According to Boltzmann equation in r2SCAN, monoclinic Cu2GeS3SeZn (#8) has a r2SCAN BTE coherent share of κ_lat at 300 K of 1.78 %, a κph anisotropy ratio (max/min, 300 K, r2SCAN-BTE) of 1.17, a r2SCAN BTE phonon thermal conductivity κph in the direction of poorest heat conduction at 300 K of 6.72 W/mK, a mean fractional phonon linewidth ⟨Γ/ω⟩ at T = 300 K from r²SCAN of 2.4 % and an average κL (r2SCAN, 300 K) of 7.14 W/mK.
According to r2SCAN+rVV10, orthorhombic Ge2N3Na (#36) has a B0 of 155 GPa.
According to r2SCAN+rVV10, tetragonal indium bismuth antimonide (In2BiSb) (#122) has a visible light transmittance of a film 10 nm thick of 36 %, a localised surface plasmon Q factor (−ε1/ε2) for 633 nm light of 0.00, a reflectivity at 633 nm of 43 % and an absolute reflectance anisotropy between polarizations at 633 nm of 1 points.
According to r2SCAN meta-GGA, trigonal AsN2Th2 (#164) has a ρ(300 K) of 227.5 uOhm cm.
According to r2SCAN+rVV10, cubic potassium bismuth oxide (K3BiO3) (#198) has an average volume per atom of 20.2 Å³/atom.
At the r2SCAN+rVV10 level, the (111) surface of Sr2CeO4 (Pbam) shows a surface energy per unit area of 1.07 J/m².
At the r2SCAN+rVV10 level, YAg (Pm-3m) shows an E_f of -0.32 eV per atom. Experimentally, it has a formation enthalpy of -53.6 kJ/mol, or -0.278 eV/atom.
At the r2SCAN+rVV10 level, zinc blende CdSe (#216) shows a r2SCAN Boltzmann-transport lattice thermal conductivity κl along the best-conducting direction at 300 K of 7.09 W/mK.
According to r2SCAN meta-GGA, rhombohedral intermetallic Y2Fe2Ni15 (#166) has a hyperbolic window width ΔE of 0.00 eV, a C* (CIE L*C*h) of 1, a CIELAB L* of 83, an a* (+ red, − green) of -1, a b* value of 0.0 and a minimum plasma energy over polarizations of 3.26 eV.
According to r2SCAN+DMFT at 600 K with a fixed double counting, orthorhombic intermetallic Mn3Fe3Ga2 (#47) has a relative resistivity variation (assumed scattering rate 1/τ → 0.1/τ) of 3 %, a paramagnetic-state power factor at 600 K from dynamical mean-field theory of 0.0 μW/(cm K²) and a DMFT electronic thermal conductivity κe at 600 K of 10.1 W/mK.
At the r2SCAN meta-GGA level, orthorhombic thulium nickel germanide (TmNiGe2) (#63) (remark: 4f moments left out) shows a net magnetization of 0.00 Bohr magnetons per atom.
According to r2SCAN meta-GGA, the (110) surface of orthorhombic barium palladium germanide (BaPdGe2) (#63) has a workfunction of 2.49 eV.
According to Boltzmann equation in the hybrid HSE06, with Li's mass set to 69.7, rhombohedral lithium bismuth sulfide (Li3BiS3) (#148) (temperature: 300, mass of: Li, mass: 69.7) has a relative coherence contribution to the lattice thermal conductivity at 300 K (BTE, HSE06, mass of one element modified) of 22.00 %, a Γ_4ph/Γ_total of heat-carrying modes (300 K, BTE, HSE06, modified mass for one element) of 11.0 %, a median mean free path for heat conduction at 300 K from the phonon Boltzmann equation with HSE06 and a modified mass for one element of 33.2 nm, a κL along a at 300 K (HSE06 BTE, one element's mass changed) of 1.23 W/mK, a κL along b at 300 K (BTE, HSE06, one element's mass modified) of 1.23 W/mK and a c-axis κL at 300 K (HSE06, phonon BTE, one element's mass modified) of 1.26 W/mK.
According to DFT (PBEsol), Ni24Pt5 (I-43m) has an average transport spin polarization P (phonon scattering only) of 96 %, a maximum spin polarization of the phonon-limited current over all directions of 96 %, an unsigned mean current spin polarisation with phonon scattering alone of 96 % and a lowest principal resistivity ρ_min at 300 K (phonon scattering only) of 12.71 uOhm cm.
At the r2SCAN meta-GGA level, monoclinic Na2O4SiZn (#7) shows an E_f of -2.35 eV per atom.
At the r2SCAN meta-GGA level, hexagonal lutetium scandium oxide (LuScO3) (#185) shows a B0 of 168 GPa.
According to r2SCAN meta-GGA, tetragonal yttrium hafnium nitride (YHf2N3) (#139) has an E_f of -1.90 eV per atom.
At the r2SCAN+rVV10 level, Zn2VN3 (Cmc21) shows a theoretical Eg (direct) of 1.62 eV. As measured, Zn2VN3 (alloy, P63mc) has a band gap of 2.15 eV (film, optical transmittance edge).
At the r2SCAN meta-GGA level, SrTiN2 (P4/nmm) shows an E_f of -1.61 eV per atom.
According to r2SCAN's bands fitted to HSE06's (with spin-orbit coupling), monoclinic cadmium zinc telluride (Cd2ZnTe3) (#9) (temperature: 900, bands: hse06, doping: 19) has a band gap Eg used in the calculation (HSE06 including spin–orbit interaction, overlap counted as negative) of 1.46 eV.
At the r2SCAN meta-GGA level, hexagonal niobium molybdenum selenide (NbMoSe4) (#187) shows a photon-energy span of the optically clear window above the lowest-lying plasmon mode of 0.17 eV, a hyperbolic window width ΔE of 0.23 eV, a C* (CIE L*C*h) of 5, a CIELAB L* of 70, an a* (+ red, − green) of -4 and a b* value of -2.
According to r2SCAN+rVV10, monoclinic vanadium oxide (V8O) (#12) has an average volume per atom of 12.4 Å³/atom.
According to a photodiode's simulation (drift-diffusion, with HSE06's gap and carriers and r2SCAN+rVV10's spectrum), monoclinic copper zirconium selenide (Cu2ZrSe3) (#12) has a photodetector bandwidth of 15.12 GHz, an efficiency-bandwidth product of 1.29 GHz and a saturation photocurrent density of 6355.9 A/cm².
At the r2SCAN+U level, GaSbO4 (Cmmm) shows a B0 of 210 GPa.
At the r2SCAN meta-GGA level, orthorhombic HfSbTe (#71) shows a volumetric mass density of 9.31 g cm⁻³, an energy above the convex hull of competing phases of -2 meV/atom, a cohesive energy per atom of 4.46 eV per atom and an electronic DOS g(EF) of 0.16 per eV per atom.
According to r2SCAN, for the best-conducting or the mean polarisation, half-Heusler MgNiSb has a lowest plasmon energy for the electric field along the most conductive direction or averaged over directions of 2.11 eV.
According to Boltzmann equation in the hybrid HSE06, Al4CO4 (Cmc21) has a fractional contribution of the wave-like channel to κph at T = 300 K (BTE, HSE06 force constants) of 0.50 %, a lattice thermal conductivity anisotropy ratio κ_max/κ_min at 300 K (BTE, HSE06) of 1.60, a lattice thermal conductivity along the least conductive direction at 300 K (BTE, HSE06) of 37.91 W/mK, a HSE06 mean relative line width of the phonon modes at 300 K from the Peierls-Boltzmann equation of 0.39 % and an average lattice thermal conductivity at 300 K (HSE06) of 48.55 W/mK.
According to the Boltzmann equation for a metal (r2SCAN, scaled by Ziman's formula, with PBEsol's spin-orbit correction), cubic strontium tantalum oxide (Sr3Ta4O12) (#204) has a phonon-limited resistivity at 77 K from the Ziman formula (r2SCAN, including any spin-orbit correction) of 1.08 uOhm cm.
According to r2SCAN+rVV10, tetragonal As4Hg2SiSn (123) (#82) has a surface energy per unit area of 0.70 J/m².
At the r2SCAN meta-GGA level, rhombohedral In4P4SZn (#160) shows a net magnetization of 0.00 Bohr magnetons per atom.
According to r2SCAN meta-GGA, orthorhombic lanthanum thorium selenide (La2ThSe5) (#62) has a modulus of rigidity (G) of 32 GPa and a tensile modulus of 83 GPa.
At the r2SCAN meta-GGA level, Ce2PtGa (Amm2) shows a net magnetization of 0.00 Bohr magnetons per atom.